First-principles data

r2SCAN with independent particles and HSE06's gap predicts that BaAsS3 in P2_1/c has an independent-particle electronic dielectric constant of 5.08, a ν_d of 12.7, a polarization anisotropy of the absorption onset of 0.06 eV and an abs. coeff. (589 nm) of 0.00 per μm.
r2SCAN with independent particles and HSE06's gap gives Hg6(PF6)Te4F3 in R3 an independent-particle electronic dielectric constant of 4.00, a ν_d of 11.0, a polarization anisotropy of the absorption onset of 0.02 eV and an abs. coeff. (589 nm) of 0.00 per μm.
an independent-particle absorption spectrum (r2SCAN+rVV10, shifted to HSE06's gap) gives Ba2NI in R-3m an independent-particle electronic dielectric constant of 5.28, an IPA birefringence Δn(0) in the static limit of 0.019, a long-wavelength refractive index (IPA) of 2.30, a polarization anisotropy of the absorption onset of 0.26 eV and a computed optical absorption edge minus bandgap of 0.54 eV.
an independent-particle absorption spectrum (r2SCAN, shifted to HSE06's gap) predicts that SrZnO2 in Cmcm has an independent-particle electronic dielectric constant of 3.41, an IPA birefringence Δn(0) in the static limit of 0.098, a long-wavelength refractive index (IPA) of 1.85, a ν_d of 26.1, a polarization anisotropy of the absorption onset of 1.41 eV and a computed optical absorption edge minus bandgap of 1.13 eV.
r2SCAN+rVV10 with independent particles and HSE06's gap gives SbPTe3 in R3m an independent-particle electronic dielectric constant of 52.24, a polarization anisotropy of the absorption onset of 0.03 eV and an abs. coeff. (589 nm) of 128.39 per μm.
r2SCAN+rVV10 with independent particles and HSE06's gap gives Si3Cl4F6 in P-1 an independent-particle electronic dielectric constant of 2.47, a ν_d of 12.7, a photovoltaic efficiency limit for an absorber thickness of 500 nm of 3.1 % and an abs. coeff. (589 nm) of 0.00 per μm.
an independent-particle absorption spectrum (r2SCAN, shifted to HSE06's gap) predicts that Hg3GeF6 in P2/m has an independent-particle electronic dielectric constant of 5.25 and a computed optical absorption edge minus bandgap of 0.49 eV.
r2SCAN+rVV10 with independent particles and HSE06's gap predicts that BaPd2S4 in P2_1/m has an independent-particle electronic dielectric constant of 8.69, a polarization anisotropy of the absorption onset of 0.15 eV, a photovoltaic efficiency limit for an absorber thickness of 500 nm of 18.8 % and an abs. coeff. (589 nm) of 2.03 per μm.
an independent-particle absorption spectrum (r2SCAN, shifted to HSE06's gap) gives ThGeO4 in I41/amd an independent-particle electronic dielectric constant of 3.47, an IPA birefringence Δn(0) in the static limit of 0.059, a long-wavelength refractive index (IPA) of 1.86, an optical birefringence at λ = 589 nm (provided ħω is below the direct bandgap) of 0.061, a real part of the refractive index at 589 nm (provided the direct gap exceeds the photon energy) of 1.89 and a polarization anisotropy of the absorption onset of 0.19 eV. When it is measured, the refractive index is 1.954 (at 589 nm, along c, polarizing microscope).
an independent-particle absorption spectrum (r2SCAN, shifted to HSE06's gap) predicts that Ca2PI in R-3m has an independent-particle electronic dielectric constant of 5.42, an IPA birefringence Δn(0) in the static limit of 0.009, a long-wavelength refractive index (IPA) of 2.33, a polarization anisotropy of the absorption onset of 0.12 eV and a computed optical absorption edge minus bandgap of 0.32 eV.
r2SCAN+rVV10 with independent particles and HSE06's gap predicts that BCN in Imm2 has an independent-particle electronic dielectric constant of 7.46, a polarization anisotropy of the absorption onset of 3.10 eV and a photovoltaic efficiency limit for an absorber thickness of 500 nm of 33.1 %.
r2SCAN+rVV10 with independent particles and HSE06's gap predicts that NaCdP in P4/nmm has an independent-particle electronic dielectric constant of 9.15, a polarization anisotropy of the absorption onset of 0.47 eV and an abs. coeff. (589 nm) of 8.24 per μm.
r2SCAN+rVV10 with independent particles and r2SCAN+rVV10's gap predicts that K2AgAs in Cmcm has an independent-particle electronic dielectric constant of 7.30 and a polarization anisotropy of the absorption onset of 0.15 eV.
r2SCAN+rVV10 with independent particles and HSE06's gap predicts that KCuZrS3 in Cmcm has an independent-particle electronic dielectric constant of 7.06, a polarization anisotropy of the absorption onset of 0.76 eV, a photovoltaic efficiency limit for an absorber thickness of 500 nm of 28.5 % and an abs. coeff. (589 nm) of 2.93 per μm.
r2SCAN+D4 with independent particles and r2SCAN+D4's gap predicts that WMoSe4 in Pmm2 has an independent-particle electronic dielectric constant of 11.88 and a polarization anisotropy of the absorption onset of 0.81 eV.
r2SCAN+rVV10 with independent particles and HSE06's gap predicts that Sr3Ga2Se6 in C2/c has an independent-particle electronic dielectric constant of 5.62, a ν_d of 13.0, a polarization anisotropy of the absorption onset of 0.30 eV, a photovoltaic efficiency limit for an absorber thickness of 500 nm of 2.2 % and an abs. coeff. (589 nm) of 0.00 per μm.